{"formula": "cubic LiBeSb", "sg": "#216", "xc": "DFT-HSE06", "ΔHf [eV/atom]": -0.36}
{"formula": "CaYSi4", "sg": "I-4m2", "xc": "DFT-r2SCAN", "ΔHf [eV/atom]": -0.49}
{"formula": "cubic AgAuCd2", "sg": "#225", "xc": "DFT-r2SCAN", "ΔHf [eV/atom]": -0.16}
{"formula": "orthorhombic WB", "xc": "DFT-r2SCAN", "ΔHf [eV/atom]": -0.36, "lab value": "WB (I41/amd): formation enthalpy = -0.369 eV/atom (298 K)"}
{"formula": "monoclinic InTa2S4", "sg": "#8", "xc": "DFT-r2SCAN", "ΔHf [eV/atom]": -1.10}
{"formula": "trigonal Cs2O", "sg": "#164", "xc": "HSE06+D3", "ΔHf [eV/atom]": -1.10, "lab value": "Cs2O (R-3m): formation enthalpy = -345.9 kJ/mol (298 K, thermochemical tables)"}
{"formula": "LiBaAlSb2", "sg": "I-4m2", "xc": "DFT-r2SCAN", "ΔHf [eV/atom]": -0.84}
{"formula": "tetragonal Zr2CN", "sg": "#123", "xc": "r²SCAN+rVV10", "ΔHf [eV/atom]": -1.58}
{"formula": "rhombohedral Pd3Si", "sg": "#167", "xc": "DFT-PBEsol", "ΔHf [eV/atom]": -0.58, "lab value": "Pd3Si (Pnma): formation enthalpy = -252.3 kJ/mol, or -0.65373 eV/atom"}
{"formula": "tetragonal Ag2PbMgSe4", "sg": "#82", "xc": "r²SCAN+rVV10", "ΔHf [eV/atom]": -0.46}
{"formula": "orthorhombic SrTl5", "sg": "#65", "xc": "DFT-PBEsol", "ΔHf [eV/atom]": -0.20}
{"formula": "rhombohedral MgMnBr6", "sg": "#146", "xc": "r²SCAN+rVV10", "ΔHf [eV/atom]": -1.10}
{"formula": "orthorhombic MgZnMo3N5", "sg": "#25", "case": "spin-unpolarized", "xc": "DFT-r2SCAN", "ΔHf [eV/atom]": -0.67}
{"formula": "orthorhombic Lu2ScRhC4", "sg": "#71", "xc": "DFT-r2SCAN", "ΔHf [eV/atom]": -0.54}
{"formula": "tetragonal ordered Na0.5Li2.5Sn", "sg": "#123", "xc": "DFT-r2SCAN", "ΔHf [eV/atom]": -0.37}
{"formula": "trigonal YSiI", "sg": "#164", "xc": "DFT-PBE", "ΔHf [eV/atom]": -1.05}
{"formula": "tetragonal SrPdH2", "sg": "#131", "xc": "DFT-r2SCAN", "ΔHf [eV/atom]": -0.57}
{"formula": "orthorhombic AgI", "sg": "#63", "xc": "r²SCAN+rVV10", "ΔHf [eV/atom]": -0.26, "lab value": "AgI (hexagonal, P63mc): formation enthalpy = -14.9 kcal/mol"}
{"formula": "CsRbI2", "sg": "R-3m", "xc": "r²SCAN+rVV10", "ΔHf [eV/atom]": -1.73}
{"formula": "tetragonal KCuH2", "sg": "#140", "xc": "DFT-r2SCAN", "ΔHf [eV/atom]": -0.07}
{"formula": "rhombohedral CdZrO3", "sg": "#148", "xc": "r²SCAN+rVV10", "ΔHf [eV/atom]": -2.76}
{"formula": "tetragonal AuThN", "sg": "#139", "xc": "DFT-r2SCAN", "ΔHf [eV/atom]": -1.39}
{"formula": "tetragonal Zr4RuP", "sg": "#124", "xc": "DFT-r2SCAN", "ΔHf [eV/atom]": -0.70}
{"formula": "trigonal CaY2GeCl4", "sg": "#164", "xc": "DFT-r2SCAN", "ΔHf [eV/atom]": -2.22}
{"formula": "LuBeF5", "sg": "Pnma", "xc": "DFT-r2SCAN", "ΔHf [eV/atom]": -3.98}
{"formula": "two-layer pseudowollastonite (CaSiO3)", "xc": "DFT-r2SCAN", "ΔHf [eV/atom]": -3.26, "lab value": "formation enthalpy = -377.4 kcal/mol (α (pseudowollastonite), 298 K)"}
{"formula": "ScAlSe3", "sg": "Cmc21", "xc": "rev-vdW-DF2", "ΔHf [eV/atom]": -1.30}
{"formula": "paraelectric BaAl2O4", "xc": "DFT-r2SCAN", "ΔHf [eV/atom]": -3.32, "lab value": "BaAl2O4 (hexagonal, P63): formation enthalpy = -2324.2 kJ/mol (298 K)"}
{"formula": "Si2PF11", "sg": "P3m1", "xc": "r²SCAN+rVV10", "ΔHf [eV/atom]": -3.14}
{"formula": "rhombohedral ordered TaTe0.5Se0.5", "sg": "#160", "xc": "optB86b-vdW", "ΔHf [eV/atom]": -0.36}
{"formula": "tetragonal CaMgBi2", "sg": "#129", "xc": "DFT-r2SCAN", "ΔHf [eV/atom]": -0.64}
{"formula": "benitoite-type BaTiGe3O9", "xc": "r²SCAN+rVV10", "ΔHf [eV/atom]": -2.44}